Simulation summary

When ordered ZnS0.5Se0.25Te0.25 (space group P4mm) is calculated with AM05, the volume per atom is 19.8 A^3/atom. When MgAg2GeSe4 (space group I-4) is calculated with r2SCAN+D3(BJ)-ATM, the volume per atom is 25.5 A^3/atom. When CaC2 (space group P42/mnm) is calculated with rev-vdW-DF2, the volume per atom is 17.0 A^3/atom. Measurements on CaC2 (P-1) find a volume of 16.32 Å³/atom (diffraction). We ran DFT (r2SCAN) on GeTe2 (space group Fdd2) (-1.5% biaxial strain in the (001) plane) and found that its volume per atom is 37.7 A^3/atom. When Y2Ni6B (space group Fm-3m) is calculated with vdW-DF2, the volume per atom is 14.4 A^3/atom. We ran DFT (LDA) on AuMg5 (space group P-62m) and found that its volume per atom is 18.9 A^3/atom. When C (space group Fd-3m) (-1% uniaxial strain along [110]) is calculated with AM05, the volume per atom is 5.6 A^3/atom. Experiment gives unstrained C (Fd-3m) a volume of 5.67 Å³/atom (303 K, diffraction). We ran DFT-PBEsol on ZrTiNiSi3 (space group Amm2) and found that its volume per atom is 14.8 A^3/atom. We ran DFT (r2SCAN) on MgZn5S3Se3 (space group P3m1) and found that its volume per atom is 21.7 A^3/atom. When Sr2AuAl (space group R3m) is calculated with rev-vdW-DF2, the volume per atom is 34.6 A^3/atom. When AuGaS2 (space group I-42d) is calculated with PET-MAD-S 1.6 (machine-learned potential), the volume per atom is 21.1 A^3/atom. When NbAsS (space group Immm) is calculated with hybrid DFT (HSE06), the volume per atom is 17.2 A^3/atom. We ran DFT (LDA) on GaSH (space group P-6m2) and found that its volume per atom is 11.5 A^3/atom. We ran hybrid DFT (HSE06) on chromous sulfide (space group P63/mmc) (remark: not the ground state) and found that its volume per atom is 16.7 A^3/atom. In experiments on it, the volume is 14.81 Å³/atom (diffraction). When MgSc2GeO6 (space group P-3m1) (+1.6% biaxial strain in the (0001) plane) is calculated with LDA+SOC, the volume per atom is 11.4 A^3/atom. When CsCd2BO3Cl2 (space group R32) is calculated with DFT (LDA), the volume per atom is 25.2 A^3/atom.